Simulation summary

AlP(301) (P4_2/mnm) by r2SCAN+rVV10 => surface energy 0.96 J/m2
(H3O)Mn7FeO16 (P1), element: O by r2SCAN => mean screening shift of O 1s 0.80 eV
Ru4Ga4Ge4Si (Cmce) by r2SCAN => density 8.32 g/cm³, energy above competing phases 111 meV/atom, cohesive energy 4.62 eV/atom
pyrochlore-type Sc2Si2O7, gap: G0W0 by G₀W₀@r2SCAN => calculated least direct gap by G0W0, before the exciton 6.87 eV
Ga2Te5 (I4/m), temperature: 300 by r2SCAN+rVV10 => lattice thermal conductivity along c at 300 K by the Boltzmann equation in r2SCAN 4.23 W/(m K)
Si27As4 (I-43m), (110) surface by r2SCAN => surface energy 1.46 J/m2
Pb4Hf3TiO12 (Pm), gap: G0W0, wavelength: 532, height: 106 by MPB, on r2SCAN with the gap of G₀W₀@r2SCAN => least pitch of two waveguides at 532 nm 689 nm
Sr7LaPt2(010) (C2) by learned potential, on a structure that it relaxed and DFT didn't => adsorption energy of H by a learned potential, on a structure that it relaxed and DFT didn't -0.65 eV, adsorption energy of O by a learned potential, on a structure that it relaxed and DFT didn't -2.90 eV, adsorption energy of OH by a learned potential, on a structure that it relaxed and DFT didn't -2.41 eV
KInS2 (R-3m) by r2SCAN+rVV10 => formation energy -1.15 eV/atom
Co3NiSi4(11-23) (R3), nonmagnetic calculation by r2SCAN => surface energy 1.83 J/m2
Ba3Sn2O5S2 (P4/mmm) by r2SCAN+rVV10 => formation energy -2.35 eV/atom
YAgZnTe3 (R3m) by TASK => calculated excess of the least direct gap over the band gap in TASK 0.32 eV
Li6Cu2ZnGe3 (Imm2) by r2SCAN+rVV10 => shear modulus 48 GPa, Young's modulus 115 GPa
TlDyI3Br (Pc) by r2SCAN+rVV10 => bulk modulus 16 GPa
Fe3TaSb2O12 (Cmmm) by r2SCAN+U => largest atomic moment 4.03 μB, magnetisation 0.00 T, lead of parallel spins over the best other order -22.1 meV per magnetic atom
TlSn2SbTe2 (P-3m1) by r2SCAN => density 7.11 g/cm³, energy above competing phases 62 meV/atom, cohesive energy 2.77 eV/atom, states at Fermi level 0.56 per eV per atom
SiC2 (R-3m), temperature: 900, bands: hse06, carriers: holes, doping: 19 by perturbation theory (r2SCAN) => electronic permittivity, as AMSET was given it 7.3
DyScSb2 (R-3m) by phonons alone in r2SCAN, at 300 K => mean free path of electrons at 300 K in r2SCAN 31.4 nm
Hf2TiSnC2 (P6_3/mmc) by r2SCAN => bulk modulus 166 GPa
MnGa2S4 (I-4) by HSE06 (remark: without scattering by spins) => lattice thermal conductivity along a at 300 K by the Boltzmann equation in HSE06 10.26 W/(m K), lattice thermal conductivity along b at 300 K by the Boltzmann equation in HSE06 10.26 W/(m K), lattice thermal conductivity along c at 300 K by the Boltzmann equation in HSE06 14.75 W/(m K), mean lattice thermal conductivity with one isotope of each element at 300 K by the Boltzmann equation in HSE06 11.89 W/(m K), lattice thermal conductivity in its best direction at 300 K by the Boltzmann equation in HSE06 14.75 W/(m K)
SnGeSi4 (P-3m1) by r2SCAN => volume 22.8 Å³/atom
YbCo2Al9(11-20) (P6/mmm), nonmagnetic calculation by r2SCAN => surface energy 1.49 J/m2
MgAlSiBAs4 (I-4) by r2SCAN => formation energy -0.30 eV/atom
W2Be5B4 (Fmmm) by PBEsol => volume 8.5 Å³/atom
BeAl2SnP4 (I-4) by HSE06 => calculated band gap 1.91 eV
OsBeGe (Fdd2), start: r²SCAN by GW (G₀W₀@r2SCAN) => calculated band gap 1.26 eV
HfTa7SbTeO25 (Amm2) by HSE06 => formation energy -2.56 eV/atom
TaPt2 (Immm) by r2SCAN, with independent particles => film's extinction coefficient k at 365 nm 3.09, film's refractive index n at 365 nm 3.68
Ca2Hg9Zn8 (R-3m) by r2SCAN => net magnetic moment 0.00 μB/atom
HgIn2Se2 (P-3m1) by r2SCAN+rVV10 => density 6.45 g/cm³, cohesive energy 2.76 eV/atom
hexagonal ZnS by HSE06+D3 => volume 19.2 Å³/atom; vs experiment: volume = 19.81 Å³/atom (diffraction)
AlHf3S6 (I4_1/amd) by r2SCAN+rVV10 => mean ε2 of the transitions between bands from 800 to 2500 nm 8.1, mean absorption of a small sphere in water from 700 to 1350 nm 9.7 μm² per μm³, mean absorption of a small sphere in water from 400 to 700 nm 12.8 μm² per μm³